1. monoclinic PtVGeSi (#6), -3% isotropic strain within the (001) plane: DFT-LDA computed band gap 0.0 eV
2. tetragonal Zn4As2S (#123): DFT-LDA computed band gap 0.0 eV
3. rhombohedral CuSnO3 (#155): DFT-LDA computed band gap 0.0 eV
4. orthorhombic LuYAl2O6 (#44): hybrid DFT (HSE06) computed band gap 6.2 eV
5. rhombohedral InGaNAs (#160), -3% isotropic strain within the (0001) plane: DFT-LDA computed band gap 0.0 eV
6. CuZn2I6, 2D form: PBE+rVV10L computed band gap 0.0 eV
7. orthorhombic LaSbN2Br2 (#25): DFT (PBEsol) computed band gap 0.0 eV
8. 27R-SiC, +0.8% [11-20] uniaxial strain: GFN1-xTB (tight binding) computed band gap 2.3 eV [measured: unstrained SiC (2H, P63mc): band gap = 3.2 eV]
9. rutile (TiO2), +1.5% isotropic strain within the (001) plane: GW (G₀W₀@PBE) computed band gap 3.0 eV [measured: unstrained TiO2 (rutile, P42/mnm): band gap = 3.0 eV]
10. tetragonal TaO2F (#123), +0.75% [110] uniaxial strain: HSE06@PBE computed band gap 3.4 eV [measured: unstrained TaO2F (perovskite-type with empty A site, Pm-3m): band gap = 4.1 eV (powder, diffuse reflectance)]
11. monoclinic ordered Ge0.75Si0.25O2 (#12): HSE06@PBE computed band gap 4.3 eV
12. beta-cristobalite SiO2 (I-42d): GW (G₀W₀@PBE) computed band gap 8.8 eV [measured: SiO2 (amorphous, fused silica): band gap = 9.0 eV (298 K)]